Simulation summary

Cd2Zn2TeSe3 [C2] by r2SCAN with independent particles and HSE06's gap, at long wavelengths → Δn(ω→0) in the IPA 0.025, long-wavelength refractive index (IPA) 2.55
MgZr2O5 [Cmcm], temperature: 300 by Boltzmann equation in the hybrid HSE06 → direction-averaged lattice thermal conductivity κ_lat at 300 K from the HSE06 phonon BTE 9.40 W m-1 K-1, κ_L along the lowest-κ direction at 300 K (HSE06, BTE) 8.00 W m-1 K-1, highest-to-lowest directional ratio of lattice thermal conductivity κ_l at 300 K obtained by solving the BTE with HSE06 1.27, average phonon broadening relative to mode frequency at 300 K from the BTE with the HSE06 hybrid functional 2.68 %, ratio of coherences' conductivity κ_C to total lattice thermal conductivity at 300 K (Boltzmann equation, HSE06) 4.97 %
Ta2MnAl3 [P63/mmc] by DFT (r2SCAN) → atomic volume 15.2 Å3/atom
tetragonal AgHg2AlTe4 [I-42m], gap: own, wavelength: 248, period: 100, width: 30, height: 150 by r2SCAN+rVV10, with independent particles → film refractive index at 248 nm 2.44, k (film, λ = 248 nm) 1.98
BiNiO3 [P21/c], (010) surface by DFT (r2SCAN) → surface energy per unit area 0.93 J m-2
tetragonal InAlP2 [P-4m2] by hybrid DFT (HSE06) → aa component of the lattice thermal conductivity tensor at 300 K (phonon Boltzmann equation, DFT-HSE06) 44.04 W m-1 K-1, lattice thermal conductivity along the b axis at 300 K from the Boltzmann transport equation with HSE06 44.04 W m-1 K-1, c-axis lattice thermal conductivity at 300 K from the Boltzmann transport equation with HSE06 30.33 W m-1 K-1, phonon mean free path at which the normalized cumulative κ_L reaches 0.5 (BTE with HSE06, T = 300 K) 347.1 nm, average lattice thermal conductivity without isotope scattering at 300 K from the Boltzmann transport equation using HSE06 39.58 W m-1 K-1, relative weight of the four-phonon channel in the scattering of phonons that carry heat, from HSE06-based Boltzmann transport at 300 K 7.5 %
hexagonal MgFe6Ge6 [P6/mmm] by r2SCAN+DMFT at 600 K with a fixed double counting, paramagnetic, from the conductivity under 0.5 eV → DMFT plasma energy from the partial conductivity sum rule with a cutoff of 0.5 eV 3.91 eV
tetragonal LiZn2AlSe4 (110) [I-42m] by DFT (r2SCAN) → surface energy per unit area 0.48 J m-2
alpha-NbO2 by G0W0 from r2SCAN → electron Fermi-surface complexity factor from one-shot GW 3.1, smallest principal electron effective mass (G₀W₀) 1.90 m₀, maximum eigenvalue of the G0W0 electron effective mass tensor 2.86 m₀, assured electron complexity factor (G0W0) 3.1, assured G0W0 electron DOS effective mass 3.98 m₀
orthorhombic SrPrAl3O7 (331) [Cmm2] by DFT (r2SCAN) → surface energy per unit area 1.54 J m-2
scheelite-type HoAsO4 (001) by r2SCAN+rVV10 → surface energy per unit area 1.17 J m-2
orthorhombic Sr3Sn2O7 [Cmcm] by r2SCAN with the gap of HSE06, with independent particles → k (film, λ = 193 nm) 0.25, film refractive index at 193 nm 2.19
NaNdFeWO6 [P21] by r2SCAN+U → theoretical density 6.89 g/cm^3, energy above the lowest-energy combination of other phases -14 meV atom⁻¹
Sc6Ir7Ga16 [Fm-3m] by DFT (r2SCAN) → E_form -0.70 eV atom⁻¹
monoclinic La4Mg3Rh2 [P2/m] by DFT (r2SCAN) → theoretical density 5.51 g/cm^3, energy above the lowest-energy combination of other phases 17 meV atom⁻¹, crystal binding energy relative to isolated atoms 3.97 eV atom⁻¹, density of states at the Fermi energy 0.63 per eV per atom
triclinic Mg2Zr5O12 (01-1) [P-1] by DFT (r2SCAN) → surface energy per unit area 1.06 J m-2
SrCa2Mg [P4mm] by phonons alone in r2SCAN, at 300 K → electron MFP at 300 K (r²SCAN, incl. SOC correction if any) 11.5 nm, ρ_ph(300 K) from r2SCAN with any SOC correction 15.50 uOhm cm
TiO2 [P-3m1] by DFT (r2SCAN) → optical dielectric constant calculated with r2SCAN 5.07 [measured: TiO2 (rutile, P42/mnm): electronic permittivity 7.37 (weighted mean over directions)]
orthorhombic CsLuCdTe3 [Cmcm] by hybrid DFT (HSE06) → calculated minimum direct band gap 2.31 eV, calculated band gap with SOC 1.97 eV, theoretical density 5.86 g/cm^3, energy above the lowest-energy combination of other phases -8 meV atom⁻¹ [measured: density 6.106 g/cm³ (orthorhombic, calculated from X-ray cell)]
orthorhombic Cd4ZnS5 (530) [Cmc2_1] by DFT (r2SCAN) → surface energy per unit area 0.44 J m-2
hexagonal TaSi2 (0001) by DFT (r2SCAN) → WF 4.21 eV [measured: TaSi2 (P6222): work function 4.71 eV (298 K)]
cubic YS [Pm-3m] by DFT (r2SCAN) → atomic volume 19.9 Å3/atom [measured: YS (Fm-3m): volume 20.65 Å³/atom (diffraction)]
cubic HfCu4Cd [F-43m] by DFT (r2SCAN) → compression modulus 148 GPa
LuBi3O6 [R-3] by hybrid DFT (HSE06) → E_form -1.69 eV atom⁻¹
orthorhombic MnB4 [Pnnm] by DFT (r2SCAN) → energy width of the hyperbolic regime 0.02 eV, chroma in the L*a*b* color space 1, color coordinate L* 72, CIE a* 1, b* 0.0, minimum plasma frequency over polarization directions 1.48 eV
tetragonal MgGa2GeN4 [I-42m] by HSE06 with spin-orbit coupling where it matters, at 300 K → m*_DOS,e (HSE06) 0.22 m₀
YFe2SiC [Cmcm] by DFT (r2SCAN) → compression modulus 142 GPa
Mg2InSbN4 [Pmn21] by hybrid DFT (HSE06) → largest principal value of the lattice thermal conductivity tensor at 300 K (HSE06, phonon BTE) 62.71 W m-1 K-1
tetragonal Ta4N5 [I4/m] by r2SCAN+rVV10 → atomic volume 11.1 Å3/atom
cubic Ga3S4 [Fd-3m] by DFT (r2SCAN) → shear modulus 26 GPa, Young's modulus 71 GPa
orthorhombic Al4CON2 [Pmn2_1] by hybrid DFT (HSE06) → calculated band gap 4.60 eV
hexagonal Ho2RuIr3 [P6_3/mmc] by DFT (r2SCAN) → E_form -0.81 eV atom⁻¹